First-principles data

Formula  Space group  Case  Method  Remark  Result  measured
CrAl  -  (110) film, about 11 Å thick, with Ga for the outermost Al  DFT (PBEsol)  doubtful  workfunction 4.31 eV  -
Nb2RhAu2  Immm, no. 71  -  SevenNet-l3i5 (machine-learned potential)  -  formation energy per atom -0.25 eV atom⁻¹  -
CrCuAl  P4/nmm  Cd substituting for Al, 1 in 8  BEEF-vdW  -  electronic density of states near the Fermi level (within about 0.4 eV) 0.496 states/eV per atom  -
RbErO2  R-3m  (11-20) surface, 3.4 Å film  HISS  -  ionization energy 5.28 eV  -
NbVCrCo  I4/mmm  -  r2SCAN meta-GGA  doubtful  volume per atom 13.6 Å^3/atom  -
Mg6CuGa2  P-62m, no. 189  neutral Ga(Mg) (12-fold site), 27 atoms per supercell, pure elements as reference  HSE06 hybrid DFT  doubtful: it includes the strain energy of another functional's geometry  formation energy E_f -0.14 eV  -
Cr3Ir  Pm-3n  Ti substituting for Ir, 1 in 8  optB88-vdW  -  electronic density of states near the Fermi level (within about 0.4 eV) 1.306 states/eV per atom  -
Bi2Se3  C2/m, no. 12  -  HSE06+D3  -  volume per atom 29.2 Å^3/atom  Bi2Se3 (R-3m): volume = 28.38 Å³/atom (diffraction)
CdHgSSe  Pmn21  (100) surface, 8.5 Å film  r2SCAN meta-GGA  -  EA 4.46 eV  -
AgP2BiSe6  R-3  sheet, 1 layer  r2SCAN+D3(BJ)  doubtful  ionization energy 5.83 eV  -
Mg2NiAu4  I4/mmm, no. 139  neutral Ni(Au), 28-atom supercell  r2SCAN meta-GGA  -  mean outward displacement of first-shell atoms from the defect site -0.073 Å; largest displacement magnitude among host-lattice atoms 0.099 Å  -
PdNiIn4  Fmmm  neutral Ni interstitial, 24-atom cell, from the pure elements  r2SCAN+rVV10  doubtful: it includes the strain energy of another functional's geometry  formation energy E_f 0.15 eV  -